DFT results

compound  space group  system  measured  functional  remark  result
BaNiCu  P-6m2, hexagonal  -  -  SG4  -  density of states N(E) averaged over approximately EF ± 0.2 eV 0.648 states/eV per atom; Fermi velocity averaged over the Fermi surface 3.761 10⁵ m/s; G_Hill 24.12 GPa; Young's modulus E in the Hill approximation 62.86 GPa; C11 93.81 GPa; C12 48.61 GPa
HfAuZn4  P6/mmm, hexagonal  -  -  r²SCAN+SOC  -  density of states N(E) averaged over approximately EF ± 0.2 eV 0.343 states/eV per atom
LaAuSn  P6_3/mmc, hexagonal  -  -  DFT (LDA)  -  density of states N(E) averaged over approximately EF ± 0.2 eV 0.417 states/eV per atom
Ta2RhPd  P4/mmm, tetragonal  -  -  DFT (PBEsol)  -  density of states N(E) averaged over approximately EF ± 0.2 eV 0.777 states/eV per atom; Fermi velocity averaged over the Fermi surface 4.899 10⁵ m/s; G_Hill 91.55 GPa; Young's modulus E in the Hill approximation 244.0 GPa; C11 418.3 GPa; C12 126.9 GPa
W3Nb  Cmcm, orthorhombic  -  -  hybrid DFT (HSE06)  -  density of states N(E) averaged over approximately EF ± 0.2 eV 0.318 states/eV per atom
MoVC2  P6_3/mmc, hexagonal  -  -  DFT (PBEsol)  -  density of states N(E) averaged over approximately EF ± 0.2 eV 0.720 states/eV per atom; G_Hill 211.1 GPa; Young's modulus E in the Hill approximation 524.2 GPa; C11 560.0 GPa; C12 193.8 GPa; C13 205.0 GPa
ZnLaPt  P4/nmm, tetragonal  -  -  rVV10  -  density of states N(E) averaged over approximately EF ± 0.2 eV 0.649 states/eV per atom
phi-AgIn2  -  biaxial ε∥ = -4.5%, (110) plane  -  vdW-DF-cx  -  density of states N(E) averaged over approximately EF ± 0.2 eV 0.374 states/eV per atom; mean biaxial stress (tension positive) -4.672 GPa
Ti5Pd  P4/mmm, tetragonal  -  -  DFT (r2SCAN)  -  density of states N(E) averaged over approximately EF ± 0.2 eV 1.150 states/eV per atom; direction-averaged Drude plasma frequency 3.405 eV; Drude plasma frequency for light polarized in the basal plane 3.769 eV; ωp ∥ c 2.525 eV; mean ρ0 × λ over crystal directions 11.76 10⁻¹⁶ Ω m²; resistivity–mean free path product in the basal plane 9.843 10⁻¹⁶ Ω m²
full-Heusler FeCo2Ga  -  uniaxial [111] strain of +1.5%  -  SCAN+rVV10  -  density of states N(E) averaged over approximately EF ± 0.2 eV 0.337 states/eV per atom; Fermi velocity averaged over the Fermi surface 5.390 10⁵ m/s; spin polarization near the Fermi level 15.35 %; maximum spin magnetic moment on a single atom 2.885 Bohr magnetons; elastic strain energy 2.709 meV atom⁻¹; uniaxial stress σ (positive in tension) 5.183 GPa
Au2CdGeSe2Te2  Fmm2, orthorhombic  at the lattice parameters of Ag2CdGeSe2Te2  -  DFT (r2SCAN)  -  density of states N(E) averaged over approximately EF ± 0.2 eV 0.075 states/eV per atom
VPtS2Se2  P3m1, trigonal  -  -  r²SCAN+D3(BJ)  -  density of states N(E) averaged over approximately EF ± 0.2 eV 0.395 states/eV per atom; spin polarization near the Fermi level 70.71 %; maximum spin magnetic moment on a single atom 1.385 Bohr magnetons
YCr2GeSi  I4mm, tetragonal  -  -  DFT (r2SCAN)  not the ground state  density of states N(E) averaged over approximately EF ± 0.2 eV 0.428 states/eV per atom; spin polarization near the Fermi level -4.97 %; maximum spin magnetic moment on a single atom 3.230 Bohr magnetons
MoPt2-type VPt2  Immm, orthorhombic  biaxial ε∥ = +2%, (001) plane  -  DFT (PBEsol)  -  density of states N(E) averaged over approximately EF ± 0.2 eV 0.736 states/eV per atom; Fermi velocity averaged over the Fermi surface 4.386 10⁵ m/s; elastic strain energy 17.39 meV atom⁻¹; mean biaxial stress (tension positive) 9.418 GPa
Sc6RhP2  P-62m, hexagonal  -  -  optB88-vdW  -  density of states N(E) averaged over approximately EF ± 0.2 eV 1.387 states/eV per atom
Ca2PdZnP2  P-6m2  -  -  rVV10  -  density of states N(E) averaged over approximately EF ± 0.2 eV 0.471 states/eV per atom
VWMoRu  F-43m, cubic  -  -  DFT (LDA)  -  density of states N(E) averaged over approximately EF ± 0.2 eV 0.957 states/eV per atom; Fermi velocity averaged over the Fermi surface 3.435 10⁵ m/s; G_Hill 124.3 GPa; Young's modulus E in the Hill approximation 328.1 GPa; C11 480.2 GPa; C12 213.5 GPa
Sr2AuZn  R3m, rhombohedral  -  -  OFR2  -  density of states N(E) averaged over approximately EF ± 0.2 eV 0.740 states/eV per atom; Fermi velocity averaged over the Fermi surface 4.875 10⁵ m/s
Mo2RuAl  Immm, orthorhombic  -  -  MS2  -  density of states N(E) averaged over approximately EF ± 0.2 eV 0.456 states/eV per atom; Fermi velocity averaged over the Fermi surface 4.989 10⁵ m/s
Sc3MgIn2  P4/mmm, tetragonal  -  -  hybrid DFT (HSE06)  -  density of states N(E) averaged over approximately EF ± 0.2 eV 0.534 states/eV per atom; G_Hill 35.03 GPa; Young's modulus E in the Hill approximation 89.28 GPa; C11 82.18 GPa; C12 52.39 GPa; C13 60.37 GPa
TiRuCN  Pmm2, orthorhombic  -  -  TM  -  density of states N(E) averaged over approximately EF ± 0.2 eV 0.586 states/eV per atom; Fermi velocity averaged over the Fermi surface 2.133 10⁵ m/s
Ti3WRu2  P4/mmm  -  -  HISS  -  density of states N(E) averaged over approximately EF ± 0.2 eV 0.427 states/eV per atom
ordered Ba0.5Sr0.25Ca0.25  Cmmm, orthorhombic  -  -  DFT (r2SCAN)  -  density of states N(E) averaged over approximately EF ± 0.2 eV 1.213 states/eV per atom; direction-averaged Drude plasma frequency 2.291 eV; mean ρ0 × λ over crystal directions 33.72 10⁻¹⁶ Ω m²
MoNi5  P-62m, hexagonal  -  -  hybrid DFT (HSE06)  -  density of states N(E) averaged over approximately EF ± 0.2 eV 0.593 states/eV per atom; G_Hill 74.04 GPa; Young's modulus E in the Hill approximation 201.5 GPa; C11 360.6 GPa; C12 208.1 GPa; C13 152.1 GPa
D019 WCo3  P6_3/mmc, hexagonal  biaxial ε∥ = -3%, (10-10) plane  -  optB88-vdW  -  density of states N(E) averaged over approximately EF ± 0.2 eV 0.780 states/eV per atom; spin polarization near the Fermi level -7.28 %; maximum spin magnetic moment on a single atom 0.295 Bohr magnetons
Rh2PdZn3  P4/mmm, tetragonal  biaxial ε∥ = -0.5%, (100) plane  -  hybrid DFT (HSE06)  -  density of states N(E) averaged over approximately EF ± 0.2 eV 0.289 states/eV per atom; elastic strain energy 0.457 meV atom⁻¹; mean biaxial stress (tension positive) -1.128 GPa
Mo2GaC  R3m  -  -  SCAN+rVV10  -  density of states N(E) averaged over approximately EF ± 0.2 eV 0.473 states/eV per atom; Fermi velocity averaged over the Fermi surface 4.863 10⁵ m/s
hcp Ni  P6_3/mmc, hexagonal  +3% shear, axes [1-100] and [11-20]  unstrained Ni (Fm-3m): ordered moment 0.62 μB (for Ni, neutron scattering)  DFT (LDA)  -  density of states N(E) averaged over approximately EF ± 0.2 eV 1.978 states/eV per atom; Fermi velocity averaged over the Fermi surface 2.003 10⁵ m/s; spin polarization near the Fermi level -82.05 %; maximum spin magnetic moment on a single atom 0.639 Bohr magnetons
Zr3CuZn2  P4/mmm  -  -  WC  -  density of states N(E) averaged over approximately EF ± 0.2 eV 0.803 states/eV per atom
Rh3NiGa2  P2/m, monoclinic  at the lattice parameters of Rh3PtGa2  -  HISS  -  density of states N(E) averaged over approximately EF ± 0.2 eV 0.281 states/eV per atom; spin polarization near the Fermi level -0.73 %; maximum spin magnetic moment on a single atom 1.286 Bohr magnetons
Ta2Se  P4/nmm, tetragonal  under uniaxial strain of +2.4% in the [100] direction, other dimensions fixed  -  rVV10  -  density of states N(E) averaged over approximately EF ± 0.2 eV 0.663 states/eV per atom; elastic strain energy 7.267 meV atom⁻¹; uniaxial stress σ (positive in tension) 4.877 GPa
Hf2ZnGa  Amm2, orthorhombic  -  -  DFT (PBEsol)  -  density of states N(E) averaged over approximately EF ± 0.2 eV 0.744 states/eV per atom; Fermi velocity averaged over the Fermi surface 4.064 10⁵ m/s; G_Hill 69.37 GPa; Young's modulus E in the Hill approximation 176.5 GPa; direction-averaged Drude plasma frequency 4.749 eV; mean ρ0 × λ over crystal directions 10.93 10⁻¹⁶ Ω m²